DFT results

[r²SCAN] KDyS₂ (No. 166): enthalpy of formation = -2.19 eV atom⁻¹
[r²SCAN] Ba₃Lu₂In₂O₉ (No. 146): calculated density = 7.49 g/cm3, energy above the convex hull of competing phases = -4 meV/atom, cohesive energy = 5.70 eV atom⁻¹
[r²SCAN] CaHf(BO3)2 (R-3): enthalpy of formation = -3.20 eV atom⁻¹
[r²SCAN] MgO (No. 194): shear modulus G = 131 GPa, Young's modulus = 311 GPa; vs measured: MgO (Fm-3m): shear modulus 128 GPa; MgO (cubic, Fm-3m): Young's modulus 320 GPa
[LDA] Ba₂Y₂Sc₂HfRu₂As₂O₈ (No. 139), (001) slab: specific surface energy = 0.94 J/m²
[r2SCAN+U] Mo₂Si₂O₇ (No. 14): shear modulus G = 77 GPa, Young's modulus = 199 GPa
[r²SCAN] TaWO3F3 (R3m): transport spin polarization (negative if minority spins dominate) = 0.00 %, min. plasma freq. over all directions = 0.18 eV, largest principal plasma frequency = 3.20 eV, electron mean free path–resistivity product λρ_0 = 31.9 10⁻¹⁶ Ω m², (ρλ)_min (best transport axis) = 21.3 10⁻¹⁶ Ω m², square root of the Fermi-surface average of v_F² = 4.37 10⁵ m/s
[GGA-PBEsol] Sc₃ZrNb₂N₆ (No. 63): theoretical VBM–CBM gap = 0.00 eV
[HSE] RuOs3B4 (P-6m2): calculated density = 14.70 g/cm3, energy above the convex hull of competing phases = 0 meV/atom
[HSE] π-ErBO₃ (remark: 4f levels left out): theoretical VBM–CBM gap = 7.45 eV
[r²SCAN] CaY4As4Te (I4/m): magnetic moment = 0.00 Bohr magnetons per atom
[r²SCAN] La4Ti2W7O27 (Cmmm), wavelength: 633, thickness: 10: difference in reflectivity between polarization directions at a wavelength of 633 nm = 21 points, spectrally averaged (400–700 nm) volume-normalised absorption of a small nanosphere in water = 17.7 μm² per μm³, spectrally averaged (700–1350 nm) volume-normalised absorption of a small nanosphere in water = 35.4 μm² per μm³, ⟨ε2^inter⟩ (λ = 800–2500 nm) = 11.7
[r²SCAN] CaSi(BO₃)₂ (No. 148): magnetic moment = 0.00 Bohr magnetons per atom
[r²SCAN] Cu₂ZnAl (No. 164): phonon-limited resistivity at room temperature along the most conductive direction (r2SCAN) = 4.77 μΩ-cm, r2SCAN electrical resistivity anisotropy ratio (max/min) = 1.39, electrical resistivity due to phonon scattering at 77 K, calculated with Ziman's formula and the r2SCAN functional = 0.82 μΩ-cm, phonon-limited temperature coefficient of resistivity α (r2SCAN, 300 K) = 0.368 % per K, electron transport lifetime τtr at room temperature (Drude model, r2SCAN) = 18.2 fs, r2SCAN plasma frequency = 7.14 eV
[r²SCAN] AgCuZn₂Au₂Si₂Te₈ (No. 1): bulk modulus B0 = 52 GPa
[r²SCAN] ordered Mg₀.₅Zn₀.₅TiO₃ (No. 146): magnetic moment = 0.00 Bohr magnetons per atom
[r2SCAN+rVV10] Cu₃Cd₆In₃Sn₂S₁₄ (No. 1): bulk modulus B0 = 55 GPa
[r²SCAN] Ti₂TaRe₃ (No. 65): enthalpy of formation = -0.48 eV atom⁻¹
[r²SCAN] alpha-CeC₂, no spin: volume = 14.9 Å^3/atom; vs measured: CeC2 (I4/mmm): volume 16.21 Å³/atom (diffraction)
[strained cells' stresses (r2SCAN)] BaSnGeSbAs (No. 77), temperature: 300, bands: hse06, carriers: electrons, doping: 19: input longitudinal modulus for the AMSET calculation = 65 GPa
[HSEsol] LaAl₃Si₃ (No. 148): enthalpy of formation = -0.24 eV atom⁻¹
[r²SCAN] antiperovskite Sc₃InN: volume = 17.7 Å^3/atom; vs measured: volume 17.60 Å³/atom (diffraction)
[r²SCAN] Ca4Sn4Te7Se (P4mm): magnetic moment = 0.00 Bohr magnetons per atom
[Eliashberg theory (on r2SCAN's linear response, with PBEsol's spin-orbit correction)] CuSiTe₂ (No. 156), spin-orbit: if heavy: Tc (isotropic Migdal–Eliashberg) = 0.8 K, superconducting transition temperature from anisotropic Eliashberg theory in r2SCAN, including any correction for spin-orbit coupling = 0.9 K, electron-phonon mass enhancement parameter λ = 0.49, Allen-Dynes logarithmic average frequency ωln (r2SCAN, any SOC correction included) = 11.9 meV, electronic heat capacity coefficient calculated with r2SCAN, after any correction for spin-orbit interaction = 5.10 mJ/(mol K²), r2SCAN London penetration depth λL in the clean limit, including any SOC correction = 60 nm
[r²SCAN] La₂O₂(O₂) (No. 12): shear modulus G = 53 GPa, Young's modulus = 141 GPa
[r2SCAN+rVV10] CsPb2F6 (Fm-3m): calculated density = 5.54 g/cm3, energy above the convex hull of competing phases = 147 meV/atom, cohesive energy = 3.87 eV atom⁻¹, N(EF) = 0.16 per eV per atom
[r²SCAN] SmPd5Ag4 (P4/mmm): r2SCAN plasma frequency = 3.86 eV, r2SCAN resistivity of a square wire of width 8 nm at room temperature = 26.3 μΩ-cm, electrical resistivity due to phonon scattering at 77 K, calculated with Ziman's formula and the r2SCAN functional = 1.57 μΩ-cm, electron transport lifetime τtr at room temperature (Drude model, r2SCAN) = 38.8 fs, phonon-limited temperature coefficient of resistivity α (r2SCAN, 300 K) = 0.350 % per K, r2SCAN electrical resistivity anisotropy ratio (max/min) = 1.82
[r²SCAN] LiInSb2 (P-421m): calculated density = 5.64 g/cm3, energy above the convex hull of competing phases = 80 meV/atom, cohesive energy = 2.55 eV atom⁻¹
[r2SCAN+rVV10] GaSn2Ge2 (I41/amd): transport spin polarization (negative if minority spins dominate) = 0.00 %, square root of the Fermi-surface average of v_F² = 6.19 10⁵ m/s, min. plasma freq. over all directions = 3.26 eV, electron mean free path–resistivity product λρ_0 = 25.2 10⁻¹⁶ Ω m², (ρλ)_min (best transport axis) = 23.1 10⁻¹⁶ Ω m², resistivity × electron MFP, worst axis = 31.0 10⁻¹⁶ Ω m²
[r2SCAN+rVV10] BaSbF₅ (No. 129): lowest Γ-point optical vibrational wavenumber = 83 cm^-1, maximum phonon frequency ω_max at Γ (with NAC) = 507 cm^-1, out-of-plane static dielectric constant = 5.77
[strained cells' levels (r2SCAN, without spin-orbit coupling)] CsBiSb (No. 12), temperature: 600, bands: hse06, carriers: holes, doping: 19: hole deformation potential Ξh = 0.6 eV
[r²SCAN] SrLu3GaSiO9 (P21/c): enthalpy of formation = -3.35 eV atom⁻¹